Computed values

As measured, HgIn2Te4 (I-42m) has a band gap of 0.9 eV (defect stannite, single crystal, 300 K, direct, E perpendicular to c, electroreflectance). At the r2SCAN+rVV10 with independent particles and HSE06's gap, where absorption reaches 1 per μm level, HgIn₂Te₄ (space group I4̄2m) (geometry: r2SCAN-rVV10) shows a theoretical optical gap of 1.28 eV.
Experimentally, PtS2 (P-3m1) has a band gap of 0.95 eV (layer-type structure). At the CAM-B3LYP level, 1T-PtS₂ (space group P3̄m1) (geometry: r2SCAN-rVV10) shows a theoretical E_gap of 3.7 eV.
At the DFT (LDA) level, chalcostibite CuSbS₂ (space group Pnma) shows a NAC-corrected ω_max at Γ of 354 cm-1.
According to RPBE, TiOCl (space group Pmmn) (remark: it relaxed far from the starting structure; in its own antiferromagnetic order) has a magnetization M of 0.0 μB per atom.
According to B3LYP, gurimite (Ba₃V₂O₈) has a NAC-corrected ω_max at Γ of 940 cm-1.
At the SCAN level, CuHg(SeO₃)₂ (space group P2₁/c) shows a ΔHf of -0.8 eV/atom.
According to B3LYP, Na₃Sn₂ClF₆ (space group R3̄c) has a theoretical minimum direct energy gap of 5.03 eV.
At the DFT-HSE06 level, epsilon-TeI₄ (remark: it relaxed far from the starting structure) shows an atomic volume of 63 Å^3/atom.
Measurements on CuSe (P63/mmc) find a = 3.93, c = 17.22 Å (klockmannite). According to RPBE, klockmannite CuSe has an a of 4.080 angstrom and a c-axis lattice parameter of 17.789 angstrom.
At the DFT-r2SCAN level, srebrodolskite (Ca₂Fe₂O₅) shows an orientation-averaged shear modulus G of 59.0 GPa, an orientation-averaged Young's modulus of 155 GPa, a Poisson's ratio (polycrystalline average) of 0.313, a single-crystal elastic constant C11 of 213 GPa, a single-crystal elastic constant C12 of 95.4 GPa and a single-crystal elastic constant C13 of 96.8 GPa.
According to DFT-r2SCAN, Lu₅Ge₃ (space group P6₃/mcm) has a cohesive energy (Ec) of 5.01 eV/atom.
Experimentally, TiO2 (I41/amd) has a volume of 11.35 Å³/atom (298 K, diffraction). According to vdW-DF-cx, anatase TiO2 (space group I41/amd) has an atomic volume of 11 Å^3/atom.
At the DFT-r2SCAN level, spinel-type K₂Hg(CN)₄ shows a bulk elastic modulus of 17 GPa.
At the DFT-PBEsol level, alpha-CoI2 (space group P-3m1) shows an atomic volume of 26 Å^3/atom.
According to RPBE, Fe2BP3O12 (space group P63/m) has a Fe spin moment of 3.80 Bohr magnetons.
As measured, MnV2O4 (Fd-3m) has a = 8.52 Å (cubic spinel, 298 K). According to r2SCAN+D3, MnV₂O₄ (space group Fd3̄m) (remark: D3 may have made this false) has an a of 8.438 angstrom.